Compound; Space group; Method; Volume [Å³/atom]; measured
Cs3SrSiS4I; P21/c; r2SCAN; 36; -
Pd₃P₄S₂; Pbca; HSE06+D3; 17; -
Ca3Y9Al18CrSiO48; P1; r²SCAN+U; 11; -
Sr₃Sc₂Ir₂O₁₂; P4₂/n; r2SCAN; 13; -
ScWC₂; I4₁/amd; PBEsol; 11; -
Mn3Sn; Cmcm; r2SCAN; 17; Mn3Sn (P63/mmc): volume = 15.77 Å³/atom (diffraction)
Ni3GaO7; P-1; r2SCAN; 10; -
KSnSb; P3m1; HSE06; 37; KSnSb (P63mc): volume = 35.89 Å³/atom (diffraction)
CaAg2Sc2V2SiO12; I41/acd; r2SCAN; 12; -
CaLaSe₂; P4/mmm; r2SCAN; 27; -
LaAgOTe; P4/nmm; r2SCAN; 22; -
Li₃Mn₄CoNi₄Si₄; P4̄3m; r2SCAN; 12; -
Lu₅Sn₃O; P6₃/mcm; r²SCAN+rVV10; 22; -
ZnMoO4; P2/c; r²SCANh; 11; ZnMoO4 (P-1): volume = 14.27 Å³/atom (diffraction)
CsCuAl₂Te₄; Ama2; r²SCAN+rVV10; 33; -
beryllium phosphide; P2₁3; r²SCAN+rVV10; 13; -